DFT results

Calculations on NbPt2Te6 (space group C2/m, monoclinic) with DFT-PBEsol yield a lattice parameter along the a axis of 20.46 Å, a length of lattice vector b of 3.933 Å, a lattice constant c of 5.709 Å, a density of 9.024 g cm⁻³, a mean nearest-neighbour (NN) spacing of 2.709 Å and a β (conventional cell) of 90.16 deg.
Calculations on YInAlN3 (space group I4mm, tetragonal) (at 7.5 GPa) with DFT-PBEsol yield a lattice parameter along the a axis of 3.250 Å, a lattice constant c of 13.16 Å, a density of 6.516 g cm⁻³, a mean nearest-neighbour (NN) spacing of 2.076 Å, a minimum first-shell distance around In of 2.113 Å and a d_max from In to its first coordination shell of 2.422 Å.
With PBE+U, we obtain for NdCrTeO6 (space group P-31c) a lattice parameter along the a axis of 5.226 Å and a lattice constant c of 10.24 Å.
Calculations on W3MoGe3Si5 (space group P4mm, tetragonal) (-1.2% biaxial strain in the (001) plane) with DFT-PBEsol yield a lattice parameter along the a axis of 3.200 Å, a lattice constant c of 16.03 Å, a density of 10.17 g cm⁻³, a mean nearest-neighbour (NN) spacing of 2.612 Å, a minimum first-shell distance around Si of 2.601 Å and a d_max from Si to its first coordination shell of 2.740 Å.
With r2SCAN+D3(BJ), we obtain for SnGeS4 (space group P3m1) a lattice parameter along the a axis of 3.535 Å, a lattice constant c of 11.82 Å, a density of 4.148 g cm⁻³ and a mean nearest-neighbour (NN) spacing of 2.490 Å.
Calculations on SnSi7C8 (space group R3m, rhombohedral) with DFT-PBE yield a lattice parameter along the a axis of 3.158 Å, a lattice constant c of 62.16 Å, a density of 3.816 g cm⁻³ and a mean nearest-neighbour (NN) spacing of 1.901 Å.
Calculations on a sheet of Sn3S2Te3Se with DFT-PBEsol yield a lattice parameter along the a axis of 6.715 Å, a length of lattice vector b of 11.62 Å, a mean nearest-neighbour (NN) spacing of 2.705 Å and a thickness between the outermost atoms of 3.598 Å.
Calculations on SnSiO4 (space group P21) (+0.75% uniaxial strain along [001]) with DFT-PBEsol yield a lattice parameter along the a axis of 5.255 Å, a length of lattice vector b of 8.858 Å, a lattice constant c of 5.333 Å, a density of 3.229 g cm⁻³, a mean nearest-neighbour (NN) spacing of 1.677 Å and a minimum first-shell distance around O of 1.614 Å.
With DFT-PBE, we obtain for In8P5As3 (space group Pm, monoclinic) (+2.4% uniaxial strain along [100]) a lattice parameter along the a axis of 7.161 Å, a length of lattice vector b of 8.484 Å, a lattice constant c of 7.357 Å, a density of 4.822 g cm⁻³, a mean nearest-neighbour (NN) spacing of 2.602 Å and a minimum first-shell distance around As of 2.656 Å.
Calculations on ScNbIr6B (space group F-43m, cubic) with DFT-PBE yield a lattice parameter along the a axis of 8.039 Å, a density of 16.65 g cm⁻³ and a mean nearest-neighbour (NN) spacing of 2.251 Å.
With PBE+U, we obtain for Li3Co3AgO6 (space group P1, triclinic) a lattice parameter along the a axis of 6.590 Å, a length of lattice vector b of 6.623 Å and a lattice constant c of 7.690 Å.
With DFT-PBEsol, we obtain for Fe6PtCo (space group P4/mmm, tetragonal) (+3% biaxial strain in the (110) plane) a lattice parameter along the a axis of 4.038 Å, a lattice constant c of 5.932 Å, a density of 10.13 g cm⁻³, a mean nearest-neighbour (NN) spacing of 2.481 Å, a minimum first-shell distance around Co of 2.457 Å and a d_max from Co to its first coordination shell of 2.457 Å.
With DFT-PBE, we obtain for GaSn (space group Imm2, orthorhombic) (-1% biaxial strain in the (001) plane) a lattice parameter along the a axis of 5.423 Å, a length of lattice vector b of 16.51 Å, a lattice constant c of 3.160 Å, a density of 6.636 g cm⁻³, a mean nearest-neighbour (NN) spacing of 2.826 Å and a minimum first-shell distance around Ga of 2.711 Å.
Calculations on ScPb2TaO6 (space group Pmm2, orthorhombic) with DFT-PBEsol yield a lattice parameter along the a axis of 4.032 Å, a length of lattice vector b of 5.769 Å, a lattice constant c of 5.844 Å, a density of 8.996 g cm⁻³, a mean nearest-neighbour (NN) spacing of 2.081 Å and a minimum first-shell distance around Pb of 2.292 Å.
With DFT-PBE, we obtain for Hg2SSe (space group P-4m2, tetragonal) a lattice parameter along the a axis of 4.339 Å, a lattice constant c of 6.139 Å, a density of 7.361 g cm⁻³ and a mean nearest-neighbour (NN) spacing of 2.637 Å.
Experimentally, unstrained NiSb (P63/mmc) has a = 3.935, c = 5.136 Å (diffraction) and a density of 8.75 g/cm³ (300 K). Calculations on breithauptite (NiSb) (-1% biaxial strain in the (0001) plane) with DFT-r2SCAN yield a lattice parameter along the a axis of 3.887 Å, a lattice constant c of 5.174 Å, a density of 8.854 g cm⁻³, a mean nearest-neighbour (NN) spacing of 2.588 Å, a minimum first-shell distance around Ni of 2.587 Å and a d_max from Ni to its first coordination shell of 2.590 Å.
Calculations on Na2Zn2CSe (space group P4mm) with DFT-PBEsol yield a lattice parameter along the a axis of 3.831 Å, a density of 4.298 g cm⁻³, a mean nearest-neighbour (NN) spacing of 2.444 Å and a minimum first-shell distance around Na of 2.820 Å.
Calculations on InGaAlN3 (space group Cm) (-1% biaxial strain in the (001) plane) with DFT-PBEsol yield a lattice parameter along the a axis of 11.94 Å, a length of lattice vector b of 3.228 Å, a lattice constant c of 7.829 Å, a density of 5.767 g cm⁻³, a mean nearest-neighbour (NN) spacing of 1.943 Å and a minimum first-shell distance around Ga of 1.898 Å.
In experiments on unstrained WTe2 (orthorhombic, Pmn21), the density is 9.44 g/cm³. With rev-vdW-DF2, we obtain for 2H-WTe2 (space group P63/mmc, hexagonal) (+1.5% biaxial strain in the (0001) plane) a lattice parameter along the a axis of 3.588 Å, a lattice constant c of 14.01 Å, a density of 9.334 g cm⁻³, a mean nearest-neighbour (NN) spacing of 2.746 Å, a minimum first-shell distance around Te of 2.746 Å and a d_max from Te to its first coordination shell of 2.746 Å.
With PBE+U, we obtain for Mn2TiO5 (space group Cmcm, orthorhombic) a lattice parameter along the a axis of 3.767 Å, a length of lattice vector b of 10.28 Å and a lattice constant c of 9.820 Å.
Calculations on FeNi3B3 (space group Cc) with DFT-PBE yield a lattice parameter along the a axis of 6.373 Å, a length of lattice vector b of 4.915 Å, a lattice constant c of 7.793 Å, a density of 7.348 g cm⁻³, a mean nearest-neighbour (NN) spacing of 1.984 Å and a β (conventional cell) of 101.8 deg.
In the lab, unstrained MnBi2Te4 (R-3m) shows a = 4.328, c = 40.912 Å (single crystal, single-crystal X-ray diffraction). Calculations on MnBi2Te4 (space group R-3m) (-3% biaxial strain in the (0001) plane) with rev-vdW-DF2 yield a lattice parameter along the a axis of 4.189 Å, a lattice constant c of 42.30 Å, a density of 7.622 g cm⁻³, a mean nearest-neighbour (NN) spacing of 2.966 Å, a minimum first-shell distance around Bi of 3.036 Å and a d_max from Bi to its first coordination shell of 3.280 Å.
In experiments on PbZrO3 (Pm-3m), a = 4.161 Å (cubic perovskite, 520 K) and the density is 7.9826 g/cm³ (cubic perovskite, 520 K, X-ray density from lattice constant). With DFT-PBE, we obtain for cubic perovskite PbZrO3 (started as Pm-3m) a lattice parameter along the a axis of 4.177 Å, a density of 7.893 g cm⁻³, a mean nearest-neighbour (NN) spacing of 2.262 Å and a shortest interatomic distance involving Pb of 2.954 Å.
Calculations on MgCdSe2 (space group P3m1) (+0.75% biaxial strain in the (11-20) plane) with DFT-PBE yield a lattice parameter along the a axis of 4.331 Å, a lattice constant c of 7.054 Å, a density of 4.302 g cm⁻³, a mean nearest-neighbour (NN) spacing of 2.627 Å, a minimum first-shell distance around Cd of 2.668 Å and a d_max from Cd to its first coordination shell of 2.685 Å.
Calculations on MnFeP2S6 (space group C2, monoclinic) (+1.5% uniaxial strain along [010]) with rev-vdW-DF2 yield a lattice parameter along the a axis of 5.873 Å, a length of lattice vector b of 10.37 Å, a lattice constant c of 6.568 Å, a density of 3.167 g cm⁻³, a mean nearest-neighbour (NN) spacing of 2.141 Å and a minimum first-shell distance around S of 2.050 Å.
As measured, ZrNi2 (Fd-3m) has a = 6.915 Å (C15). With DFT-PBEsol, we obtain for ZrNi2 (space group Fd-3m) a lattice parameter along the a axis of 6.873 Å, a density of 8.534 g cm⁻³, a mean nearest-neighbour (NN) spacing of 2.570 Å, a minimum first-shell distance around Zr of 2.850 Å and a d_max from Zr to its first coordination shell of 2.976 Å.
With DFT-PBE, we obtain for ReMoO5 (space group Cc, monoclinic) (-1% biaxial strain in the (100) plane) a lattice parameter along the a axis of 12.83 Å, a length of lattice vector b of 4.818 Å, a lattice constant c of 5.403 Å, a density of 7.345 g cm⁻³, a mean nearest-neighbour (NN) spacing of 1.890 Å and a minimum first-shell distance around Re of 1.853 Å.
With PBE+D3(BJ), we obtain for W3MoS8 (space group Imm2) (+1% biaxial strain in the (010) plane) a lattice parameter along the a axis of 3.184 Å, a length of lattice vector b of 24.15 Å, a lattice constant c of 5.515 Å, a density of 7.079 g cm⁻³, a mean nearest-neighbour (NN) spacing of 2.411 Å and a minimum first-shell distance around Mo of 2.408 Å.
Experimentally, SiC (R3m) has a = 3.08, c = 37.7 Å (15-layer polytype) and a density of 3.21 g/cm³ (15R). Calculations on 15R-SiC (space group R3m) with DFT-PBEsol yield a lattice parameter along the a axis of 2.930 Å, a lattice constant c of 42.62 Å, a density of 3.152 g cm⁻³, a mean nearest-neighbour (NN) spacing of 1.834 Å and a shortest interatomic distance involving Si of 1.827 Å.
Calculations on DyMn2CP (space group Cmcm, orthorhombic) with DFT-PBE yield a lattice parameter along the a axis of 3.641 Å, a length of lattice vector b of 10.42 Å and a lattice constant c of 6.880 Å.
With DFT-PBE, we obtain for Sb2AsPO10 (space group C2, monoclinic) (-2.25% uniaxial strain along [001]) a lattice parameter along the a axis of 6.830 Å, a length of lattice vector b of 8.510 Å, a lattice constant c of 7.027 Å, a density of 4.569 g cm⁻³, a mean nearest-neighbour (NN) spacing of 1.717 Å and a minimum first-shell distance around P of 1.553 Å.
In experiments on LaFeO3 (orthorhombic perovskite, Pbnm, Pnma), the density is 6.705 g/cm³ (powder, XRD Rietveld refinement). Calculations on rhombohedral LaFeO3 (space group R-3c, rhombohedral) (no spin) with DFT-PBE yield a lattice parameter along the a axis of 5.491 Å, a lattice constant c of 13.07 Å, a density of 7.088 g cm⁻³ and a mean nearest-neighbour (NN) spacing of 2.043 Å.